First-principles data

compound & symmetry & system & expt. & theory & remark & mean atomic volume [Å^3/atom] \\
\hline
PbCdSeTe & R3m & +3% uniaxial strain along [11-20] & - & SevenNet-0 (machine-learned potential) & - & 29.4 \\
B2 HfCo & Pm-3m & - & volume = 15.84 Å³/atom (diffraction) & GGA-PBE & not the ground state & 15.8 \\
GeSi$_2$O$_6$ & C222, No. 21 & - & - & GGA-PBEsol & - & 14.7 \\
InGaAlN$_3$ & Cm, No. 8 & -1% biaxial strain parallel to (001) & - & GGA-PBEsol & - & 12.2 \\